When the (11$\bar{2}$0) facet of SrFCl (P6$_3$/mmc) (6.2-Å-thick slab) is calculated with HSE06@PBE, the ionization energy is 7.35 eV.

We ran DFT-PBEsol on the (11$\bar{2}$0) facet of PbGe (P3m1) (7.8-Å-thick slab) and found that its near-Fermi-level density of states (DOS, window half-width ≈ 0.2 eV) is 0.432 states/eV per atom.

When the (110) facet of zinc oxide (F$\bar{4}$3m) (4.9-Å-thick slab) is calculated with DFT-PBE, the conduction band minimum below the vacuum level is 4.39 eV. In the lab, ZnO (P63mc) shows an electron affinity of 4.3 eV.

When the (10$\bar{1}$0) facet of Zr$_3$CN$_2$ (P$\bar{3}$m1) (11.3-Å-thick slab) is calculated with PET-MAD-S 1.6 (machine-learned potential), the γ$_{surf}$ is 2.89 J m⁻².

When the (110) facet of L10 iron platinum (P4/mmm) (3.8-Å-thick slab) is calculated with DFT-PBEsol, the total magnetic moment per atom is 1.80 μB per atom.

We ran PET-OMat-S (machine-learned potential) on a neutral Ni vacancy in NiAsSe (P213) (24-atom cell, from the pure elements) and found that its E$_{form}$ is 1.66 eV.

When gallium germanium telluride (R$\bar{3}$m) is calculated with PBE+D3(BJ), the heat of formation is -0.21 eV per atom.

When P$_{\mathrm{S}}$ in ordered Mg$_{0.5}$Cd$_{0.5}$S$_{0.5}$Se$_{0.5}$ (R3m) (1 of 7 replaced) is calculated with DFT (r2SCAN) (remark: doubtful: it includes the strain energy of another functional's geometry), the energy of substitution is 2.81 eV.

When PtPd (P4/nmm) is calculated with DFT (LDA), the unit-cell edge length a is 2.744 Å, the c lattice constant is 15.43 Å, the calculated density is 17.25 g cm⁻³, the average nearest-neighbour interatomic distance is 2.726 Å and the minimum interatomic distance is 2.714 Å.

We ran DFT-PBE on V$_{\mathrm{Mg}}^{×}$ in ordered Mg$_{0.5}$Zn$_{0.5}$F$_2$ (Cmmm) (24-atom supercell, referenced to the pure elements) (remark: doubtful: it includes the strain energy of another functional's geometry) and found that its E$_{form}$ is 11.45 eV.

When N substituting for O (4-fold site) in Pt3PO4F3 (R3) (25% N) is calculated with DFT-PBE, the calculated largest spacing between adjacent energy levels near the Fermi level is 1.171 eV and the calculated E$_{LUMO}$ − E$_{HOMO}$ is 0.000 eV.

When H$_{\mathrm{i}}^{×}$ in Cr3Si-type AlMo$_3$ (32 atoms/cell) is calculated with DFT-PBE, the near-Fermi-level density of states (DOS, window half-width ≈ 0.4 eV) is 0.455 states/eV per atom.

When the (110) facet of γ-titanium aluminide (P4/mmm) (8.0-Å-thick slab) is calculated with WC (remark: doubtful: it includes the strain energy of another functional's geometry), the γ$_{surf}$ is 1.82 J m⁻².

We ran DFT (LDA) on a 2D form of ReMo$_2$S$_6$ (Cm) (1 monolayer) and found that its near-Fermi-level density of states (DOS, window half-width ≈ 0.2 eV) is 0.492 states/eV per atom.

We ran PET-OMAD-S+D3(BJ) (machine-learned potential) on Ga4Al2P3N3 (C222) and found that its incompressibility is 126 GPa.

When Br$_{\mathrm{Se}}$ (site 1 of 3) in ordered GaTe$_{0.25}$Se$_{0.75}$ (P3m1) (+2.4% biaxial strain in the (0001) plane, 1/12 doping) is calculated with MACE-MPA-0+D3(BJ) (machine-learned potential), the energy of substitution is -0.04 eV.

When As$_{\mathrm{P}}^{×}$ in TiCdPAs (R3m) (+1% biaxial strain in the (0001) plane of the ordered structure, 32-atom supercell, referenced to the pure elements) is calculated with PET-OMat-S (machine-learned potential), the E$_{form}$ is 0.18 eV.

We ran SevenNet-l3i5+D3(BJ) (machine-learned potential) on ordered MgSi$_{0.75}$Ge$_{0.25}$N$_2$ (P1) and found that its G$_{VRH}$ is 96.90 GPa, its Hill-averaged Young's modulus is 244.7 GPa, its largest normal-mode wavenumber at the simulation cell's Brillouin-zone center is 917.6 cm-1, its mixing enthalpy with respect to Pna21 MgGeN$_2$ and Pna21 MgSiN$_2$ is 6.968 meV/atom, its VRH Poisson's ratio is 0.263 and its aggregate compressional wave velocity V$_P$ is 9.286 km s⁻¹.

When the (110) facet of NiPtGeSi (P4mm) (4.7-Å-thick slab) is calculated with DFT-PBEsol, the average nearest-neighbour interatomic distance is 2.329 Å, the separation of the film's two opposite outermost atomic planes is 2.628 Å and the minimum interatomic distance is 2.250 Å.

When a slab cut parallel to the (110) plane of gallium antimonide (~9 Å thick, outermost Sb replaced by As) is calculated with DFT (LDA), the calculated direct gap E$_g$,dir is 0.657 eV.

We ran WC on the (100) facet of VZrSi$_2$ (Pmn2$_1$) (7.3-Å-thick slab) (remark: doubtful: it includes the strain energy of another functional's geometry) and found that its γ$_{surf}$ is 2.02 J m⁻².

When the (11$\bar{2}$0) facet of ordered GaAs$_{0.5}$Sb$_{0.5}$ (P3m1) (6.3-Å-thick slab) is calculated with HSE06+D4, the calculated energy gap is 1.05 eV. Experiment gives bulk GaAs0.5Sb0.5 (alloy, F-43m) a band gap of 0.81 eV.

We ran PBE+D3(BJ) on a 2D form of molybdenum ditelluride (P2$_1$/m) (2-layer slab) and found that its E$_{vac}$ − E$_F$ is 4.43 eV. As measured, MoTe2 (1T' (monoclinic), P21/m) has a work function of 4.5 eV (film, UPS).

We ran DFT-PBEsol on ordered La$_2$Hf$_{0.5}$Zr$_{1.5}$O$_7$ (R$\bar{3}$m) (remark: doubtful: it includes the strain energy of another functional's geometry) and found that its mixing enthalpy with respect to Fd$\bar{3}$m La$_2$Zr$_2$O$_7$ and Fd$\bar{3}$m La$_2$Hf$_2$O$_7$ is 0.170 meV/atom.